formula & symmetry & system & theory & calculated band gap [eV] & experiment \\
\hline
InS & P6$_3$/mmc, hexagonal & free-standing 2D crystal, 4L & HSE06@PBE & 1.79 & bulk InS (β, orthorhombic, Pnnm): band gap = 2.07 eV (indirect) \\
Sr2MgWO6 & I4/m & - & HSE06@PBE & 4.75 & optical gap = 3.6 eV (at room temperature, from the onset of optical absorption) \\
In3GaSe4 & Pm & sheet, 2 layers & PBE0@PBE & 2.27 & - \\
SnPbSeTe & R3m, rhombohedral & (11-20)-oriented surface, film 4.4 angstroms in thickness & PBEsol & 1.06 & - \\
Si$_3$GeO$_8$ & C2/m, monoclinic & - & PBE0@PBE & 6.77 & - \\
MgO & Fm-3m & - & HSE03 & 6.15 & band gap = 7.8 eV \\
MoSTe & R3m, rhombohedral & free-standing 2D crystal, thickness 1 layer & r2SCAN & 1.10 & - \\
Ga3P3H2 & R3m & - & HSE06 & 2.26 & - \\